{"formula": "triclinic C38H52N2Te2", "sg": "No. 2", "xc": "r2SCAN-L", "computed electronic band gap [eV]": 1.6}
{"formula": "hexagonal ordered InSe0.5S0.5", "sg": "No. 187", "xc": "r2SCAN+D3(BJ)", "remark": "without LO-TO splitting", "highest optical phonon frequency at Γ [cm-1]": 281}
{"formula": "Ta4RhFe3", "sg": "P4/mmm", "case": "+1.5% shear strain between [100] and [001]", "xc": "HSE06", "DOS near EF (about ±0.2 eV) [states/eV per atom]": 0.627, "spin polarisation of the electronic states near the Fermi level [%]": 37.55, "highest spin magnetic moment among all atomic sites [μ_B]": 2.694}
{"formula": "triclinic C18H12N4", "sg": "No. 2", "case": "+3% biaxial strain in the (001) plane, other dimensions held", "xc": "rVV10", "me* [mₑ]": 1.34}
{"formula": "tetragonal Hf2PdAs4", "sg": "No. 115", "case": "+2.25% shear strain between [110] and [001]", "xc": "PET-OMAD-S (machine-learned potential)", "strain energy Es [meV per atom]": 1.759, "tangential stress [GPa]": 1.373}
{"formula": "orthorhombic BiPb2NbO6", "sg": "No. 38", "xc": "PBEsol", "me* [mₑ]": 0.55}
{"formula": "Li2CuTaSe2S2", "sg": "Fmm2", "xc": "evGW@r2SCAN", "computed smallest direct gap [eV]": 2.677}
{"formula": "triclinic C12H11Cl3CoN6", "sg": "No. 2", "xc": "rVV10", "volume per atom [Å3/atom]": 12, "observed": "volume 11.87 Å³/atom (100 K, diffraction)"}
{"formula": "monoclinic Pd3Co2In2", "sg": "No. 12", "case": "+1.5% biaxial strain in the (100) plane", "xc": "PBEsol+DMFT", "computed electronic band gap [eV]": 0.0}
{"formula": "hexagonal ScTi3N4", "sg": "No. 194", "xc": "PBEsol", "computed electronic band gap [eV]": 0.0}
{"formula": "monoclinic Rb3SiTe3", "sg": "No. 12", "case": "on the lattice of K3SiTe3", "xc": "SevenNet-0 (machine-learned potential)", "modulus of rigidity (Hill average) [GPa]": 6.41, "Young's modulus (Voigt–Reuss–Hill average) [GPa]": 16.96, "ν_VRH": 0.323, "longitudinal sound speed in the polycrystalline material [km s⁻¹]": 2.462, "aggregate shear-wave velocity VS [km s⁻¹]": 1.259, "Debye temperature from elastic wave velocities [K]": 123.7}
{"formula": "trigonal BaLuP2O8", "sg": "No. 164", "xc": "HSE03+SOC", "volume per atom [Å3/atom]": 16}
{"formula": "monoclinic AuSnBi", "sg": "No. 5", "xc": "HSE06", "DOS near EF (about ±0.2 eV) [states/eV per atom]": 0.384}
{"formula": "tetragonal Mg4CuGa", "sg": "No. 97", "case": "at 4 GPa", "xc": "PBEsol", "reflectance (589 nm) [%]": 81.40, "589 nm refractive index": 1.544, "absorption index k at 589 nm": 5.170, "193 nm refractive index": 0.323, "absorption index k at 193 nm": 1.664}
{"formula": "tetragonal CaMgPF", "sg": "No. 129", "xc": "rev-vdW-DF2", "incompressibility [GPa]": 59}
{"formula": "RbCrVCl6", "sg": "P-31c", "xc": "PET-OMat-S (machine-learned potential)", "ΔEf [eV per atom]": -1.6}
{"formula": "TaPtS2Se2", "sg": "P2/m", "case": "at 8 GPa", "xc": "OFR2", "DOS near EF (about ±0.2 eV) [states/eV per atom]": 0.568}
{"formula": "trigonal SrRuFeO6", "sg": "No. 149", "xc": "PBEsol", "remark": "doubtful", "volume per atom [Å3/atom]": 13}
{"formula": "hexagonal close-packed niobium metal", "xc": "PET-OMat-S (machine-learned potential)", "volume per atom [Å3/atom]": 19, "observed": "Nb (Im-3m): volume 18.56 Å³/atom (diffraction)"}
{"formula": "NpPd3", "sg": "Pm-3m", "xc": "mBEEF", "total magnetic moment per atom [Bohr magnetons per atom]": 0.0}
{"formula": "trigonal ordered Ga0.75Al0.25Se0.5S0.5", "sg": "No. 156", "xc": "SevenNet-l3i5+D3(BJ) (machine-learned potential)", "remark": "without LO-TO splitting", "highest optical phonon frequency at Γ [cm-1]": 403}
{"formula": "orthorhombic Li2CdSiSe4", "sg": "No. 31", "xc": "PBEsol", "computed electronic band gap [eV]": 1.9}
{"formula": "Sn4GeS4Se6", "sg": "P3m1", "case": "+1.2% uniaxial strain along [0001]", "xc": "HSE06+D3", "cell parameter a [Å]": 3.699, "cell parameter along the c axis [Å]": 31.45, "ρ [g cm⁻³]": 5.122, "average nearest-neighbor distance [Å]": 2.602, "d_min(Se–first shell) [Å]": 2.570, "maximum distance from Se to its first-shell neighbors [Å]": 2.670}
{"formula": "LaAg5", "sg": "F-43m", "xc": "PET-OMAD-S (machine-learned potential)", "softest optical mode frequency at q = 0 (negative if unstable) [cm-1]": 51.47}